First-principles data

| Crystal | Symmetry | System | observed | Functional | Theoretical VBM–CBM gap [eV] |
|---|---|---|---|---|---|
| rock-salt barium selenide | - | on the r2SCAN+rVV10 structure | band gap 3.7 eV | G0W0 from r2SCAN | 3.59 |
| argyrodite Ag8GeS6 | - | on the r2SCAN structure | band gap 1.39 eV (single crystal, photocurrent quantum yield spectra) | HSE | 1.54 |
| Ba6Al4(B6O13)(B6O14)(BO3)2 | #2 | - | - | HSE06+D3 | 6.40 |
| SrMg3SiN4 | #88 | on the r2SCAN structure | optical gap 3.9 eV (tetragonal, UCr4C4-type) | HISS | 4.55 |
| marcasite iron ditelluride | - | on the r2SCAN structure | band gap 0.92 eV (thermal gap) | r2SCANh | 1.15 |
| barium titanium germanate | #35 | - | - | B3LYP | 5.81 |
| Ba3P3O10Cl | #29 | - | - | HSE | 7.02 |
| indium hydroxide | #148 | on the r2SCAN structure | In(OH)3 (cubic, Im-3): band gap 4.99 eV (powder, UV-vis diffuse reflectance) | DD-RSH-CAM with spin-orbit coupling | 6.75 |